RuO2 [Pa-3] / PBEsol / Poisson's ratio (Hill): 0.280 / longitudinal wave velocity of the polycrystalline aggregate: 8.196 km/s / polycrystalline transverse sound velocity: 4.531 km/s / Debye temperature Θ_D from the average sound velocity: 714.1 K; vs expt.: RuO2 (P42/mnm): Debye temperature 587 K (single crystal, calorimetric, T^3 term of specific heat)
tetragonal intermetallic Ti3Zn [I4/mmm] / PBEsol / formation enthalpy: -0.1 eV atom⁻¹
ZnAuAg3 [Cm], Cm order with 100% unlike pairs / PET-MAD-S 1.6 (machine-learned potential) / average volume per atom: 17 Å3/atom
tetragonal intermetallic FeCo2Ga4 [I4/mmm], -1.2% (001) biaxial strain / PBEsol / largest atomic spin magnetic moment: 0.000 μB / energy relative to the unstrained structure: 2.401 meV per atom / half-trace of the in-plane stress tensor (compression negative): -2.475 GPa / degree of spin polarisation around E_F: -14.10 %